At the DFT-r2SCAN level, the (11-20) surface of AuInBi intermetallic (P63mc, #186) (9.0 Å thick film) shows a computed bandgap energy of 0.00 eV.
At the HSEsol+SOC level, the (10-11) surface of Au2Sn3 intermetallic (R-3c, #167) (11.7 Å thick film) shows a computed bandgap energy of 0.00 eV.
At the DFT-HSE06 level, the (110) surface of MgTiAu4 (P4/mmm) (9.6 Å film) shows a computed bandgap energy of 0.00 eV.
At the LAK level, Sc3BiSe4TeS (Cm) shows a computed bandgap energy of 1.61 eV.
At the PBEsol+SOC level, the (100) surface of CeAgAs2 (cerium silver arsenide) (P4/nmm, #129) (4.0 Å thick film) shows a computed bandgap energy of 0.00 eV.
At the PBE0 level, Sr2Ca2Bi2S (strontium calcium bismuth sulfide) (Fmmm, #69) shows a computed bandgap energy of 1.77 eV.
According to DFT-PBEsol, the (001) surface of YAu2 intermetallic (I4/mmm, #139) (4.5 Å thick film) has a computed bandgap energy of 0.00 eV.
According to DFT-HSE06, the (110) surface of BaSr2Zn intermetallic (P4/mmm, #123) (11.2 Å thick film) has a computed bandgap energy of 0.00 eV.
At the MS-B86bl level, Au2Ag7 (P-31m) shows a computed bandgap energy of 0.00 eV.
According to HSEsol, the (001) surface of ZrVSe4 (zirconium vanadium selenide) (P21, #4) (13.1 Å thick film) has a computed bandgap energy of 0.00 eV.
At the DFT-HSE06 level, the (110) surface of Ba2CdP2 (Cmc21) (12.9 Å film) shows a computed bandgap energy of 1.28 eV.
According to r²SCAN+D4, the (100) surface of Cd2SeTe (P4/nmm, #129) (8.3 Å thick film) has a computed bandgap energy of 1.32 eV.
At the DFT-HSE06 level, the (11-20) surface of SnHgS2 (tin mercury sulfide) (P-3m1, #164) (9.1 Å thick film) shows a computed bandgap energy of 1.19 eV.
At the DFT-r2SCAN level, the (110) surface of Ca2PdIn intermetallic (P4/mmm, #123) (9.9 Å thick film) shows a computed bandgap energy of 0.00 eV.
At the DFT (LDA) level, the (010) surface of Pd5Sn intermetallic (Cmmm, #65) (11.4 Å thick film) shows a computed bandgap energy of 0.00 eV.
At the DFT-r2SCAN level, Hf5Pd intermetallic (P2/m, #10) shows a computed bandgap energy of 0.00 eV.
According to PBEsol+DMFT, a (001) film of IrNiO4 (about 10 Å thick (on the ordered crystal's own axes), with N for the outermost O) has a computed bandgap energy of 0.00 eV.
According to DFT-r2SCAN, a thin film exposing the (010) face of Au2Zn2Al intermetallic (slab thickness of about 14 Å, indexed in the ordered cell, Au atoms nearest the surface replaced with Cu) has a computed bandgap energy of 0.00 eV.
According to SCAN+rVV10, the (110) surface of Pd2Au2Ag3 intermetallic (C2/m, #12) (11.0 Å thick film) has a computed bandgap energy of 0.00 eV.
At the DFT (LDA) level, Pt6Cu5Al intermetallic (Cmmm, #65) shows a computed bandgap energy of 0.00 eV.
At the r²SCAN+D3(BJ)+SOC level, the (110) surface of Hf3ZrRh2 intermetallic (P4/mmm, #123) (9.2 Å thick film) shows a computed bandgap energy of 0.00 eV.
According to DFT-HSE06, the (100) surface of Ta2NbMo5 (I4/mmm) (9.0 Å film) has a computed bandgap energy of 0.00 eV.
At the DFT-PBEsol level, the (100) surface of Pt8Ge (platinum germanide) (I4/mmm, #139) (16.5 Å thick film) shows a computed bandgap energy of 0.00 eV.
At the DFT-HSE06 level, MgBePbGeP4 (I-4, #82) shows a computed bandgap energy of 1.18 eV.
According to DFT-HSE06, corundum-type gallia has a computed bandgap energy of 4.55 eV. In experiments on Ga2O3 (R-3c), the band gap is 5.1 eV (α, corundum).
According to r²SCAN0, CuAg3Si2S2Se4 (P1) has a computed bandgap energy of 2.82 eV.
At the DD-RSH-CAM level, Sc2AsPO8 (Amm2, #38) shows a computed bandgap energy of 7.40 eV.
At the HISS level, the (110) surface of V2RhPt3 intermetallic (Pmm2, #25) (4.4 Å thick film) shows a computed bandgap energy of 0.00 eV.
According to r²SCAN+D3(BJ), the (11-20) surface of potassium lanthanum sulfide (R-3m, #166) (12.7 Å thick film) has a computed bandgap energy of 2.70 eV. Experimentally, KLaS2 (R-3m) has a band gap of 3.82 eV (doped, band edge in photoluminescence excitation).
At the DFT-HSE06 level, Ti4H3F5 (P-43m) shows a computed bandgap energy of 0.00 eV.
At the DFT-PBEsol level, the (110) surface of SrScAgSSe2 (Cmcm) (7.7 Å film) shows a computed bandgap energy of 1.57 eV.
According to r²SCAN+D3(BJ), the (11-20) surface of LiBa2CuP2 (P-6m2) (10.7 Å film) has a computed bandgap energy of 0.93 eV.